DFT results

At the DFT (PBE) level, TiWRu2 [P4/mmm] shows an atomic volume of 14.7 A^3/atom.
According to DFT (PBEsol), Cu6TaNbTe8 (copper tantalum niobium telluride) [P-42m, No. 111] has a formation energy of -0.24 eV/atom.
At the DFT (PBE) level, the Co-Ni-Al compound CoNiAl [I4mm, No. 107] (+1.5% uniaxial strain along [110]) shows an average transverse strain of -0.468 %.
According to rev-vdW-DF2, CsKSnCl6 (cesium potassium tin chloride) [F-43m, No. 216] (remark: doubtful) has a hole effective mass m_h* harmonically averaged over directions of 1.506 m_e.
At the DFT-LDA level, Sn3Si5 (tin silicide) [P-43m, No. 215] shows a hole effective mass m_h* harmonically averaged over directions of 0.166 m_e, a Hill-averaged shear modulus G_H of 43.94 GPa, a Hill-averaged Young's modulus of 109.3 GPa, an elastic stiffness constant C11 of 113.6 GPa and an elastic stiffness constant C12 of 49.58 GPa.
At the DFT (PBEsol) level, the Ti-Sn compound Ti2Sn [P6_3/mmc, No. 194] (+1% biaxial strain in the (0001) plane) shows an E(ε) − E(0) of 3.138 meV/atom and a direction-averaged in-plane stress σ_ip (positive for tension) of 3.034 GPa.
According to r2SCAN meta-GGA, Co3PdB2 (cobalt palladium boride) [Fmm2, No. 42] (no spin) (remark: doubtful) has an average DOS within approximately ±0.4 eV of the Fermi level of 1.234 states/eV per atom.
At the DFT (PBE) level, NbO2 [Pbca] (+1% biaxial strain in the (001) plane) shows an average DOS within approximately ±0.4 eV of the Fermi level of 0.577 states/eV per atom, an E(ε) − E(0) of 2.922 meV/atom and a direction-averaged in-plane stress σ_ip (positive for tension) of 4.386 GPa.
At the PBE+U level, Eu3CdNb2O9 (europium cadmium niobium oxide) [P-3m1, No. 164] shows a highest spin magnetic moment among all atomic sites of 6.740 μB.
At the TPSS level, anti-CdCl2-type Cs2O [R-3m] (at 4 GPa) shows a computed VBM–CBM gap of 1.99 eV. Measurements on Cs2O (R-3m) find a band gap of 2.1 eV (n-type, approximate).
At the HSE03 level, wurtzite GaN [P6_3mc, No. 186] shows a computed direct gap E_g,dir of 3.009 eV. Experimentally, GaN (P63mc) has a band gap of 3.4 eV (hexagonal).
At the DFT-LDA level, M'-type YTaO4 (+3% biaxial strain in the (100) plane) shows a hole effective mass m_h* harmonically averaged over directions of 1.786 m_e, an E(ε) − E(0) of 18.41 meV/atom and a direction-averaged in-plane stress σ_ip (positive for tension) of 7.916 GPa.
According to DFT (PBEsol), ScB2 (scandium boride) [P6/mmm, No. 191] (on the lattice of YB2) has a mean nearest-neighbor separation of 2.155 Å and an average of the 12 shortest interatomic distances from the Sc site of 2.686 Å.
At the DFT (PBEsol) level, L12 Pd3Pt (on the lattice of Pd3Fe) shows an average DOS within approximately ±0.2 eV of the Fermi level of 1.781 states/eV per atom and a mean carrier speed at the Fermi energy of 2.977 10⁵ m/s.
According to DFT (PBEsol), tetragonal ZrO2 (+3.38% shear strain between [110] and [001]) has a mean nearest-neighbor separation of 2.070 Å, a distance from oxygen to the closest atom in its first coordination shell of 2.070 Å and a d_max from O to its first coordination shell of 2.076 Å.
According to rigid-ion Morse (force field), Ba2SrTi3O9 (barium strontium titanium oxide) [P4/mmm, No. 123] (+0.5% uniaxial strain along [001]) has an E(ε) − E(0) of 0.133 meV/atom and an applied uniaxial stress (σ > 0 for tension) of 0.690 GPa.
At the DFT-LDA level, ZrTi4N5 (zirconium titanium nitride) [R-3m, No. 166] (+0.8% biaxial strain in the (0001) plane) shows a lattice strain perpendicular to the (0001) planes of -0.622 %.
At the DFT (PBEsol) level, Al4SbPAs2 [Pm] shows a formation energy of -0.34 eV/atom.
At the DFT-LDA level, MgZn4S5 (magnesium zinc sulfide) [I-4m2, No. 119] shows a formation energy of -1.03 eV/atom.
According to DFT (PBEsol), cubic perovskite YAlO3 [Pm-3m] (at 20 GPa) has an atomic volume of 9.1 A^3/atom. In experiments on YAlO3 (P63/mmc) at ambient pressure, the volume is 12.34 Å³/atom (diffraction).
According to DFT (PBE), the Co-Ir-Ag-Cu compound CoIrAgCu [P3m1, No. 156] has a density ρ of 12.50 g/cm3, a mean nearest-neighbor separation of 2.591 Å, a cell length a of 2.708 Å, a length of lattice vector c of 8.833 Å and an average of the 12 shortest interatomic distances from the Co site of 2.630 Å.
According to TPSS, Sn2GePb2 [R3m, No. 160] has an average DOS within approximately ±0.2 eV of the Fermi level of 0.202 states/eV per atom.
At the DFT (PBEsol) level, In [Im-3m] (-1% uniaxial strain along [111]) shows an average DOS within approximately ±0.2 eV of the Fermi level of 0.452 states/eV per atom, a mean carrier speed at the Fermi energy of 15.32 10⁵ m/s, an E(ε) − E(0) of 0.258 meV/atom and an applied uniaxial stress (σ > 0 for tension) of -0.267 GPa.
According to DFT (PBE), KLaTi2O6 (potassium lanthanum titanium oxide) [P4/mmm, No. 123] (-2.4% biaxial strain in the (001) plane, other dimensions held) has an E(ε) − E(0) of 19.33 meV/atom and a direction-averaged in-plane stress σ_ip (positive for tension) of -10.83 GPa.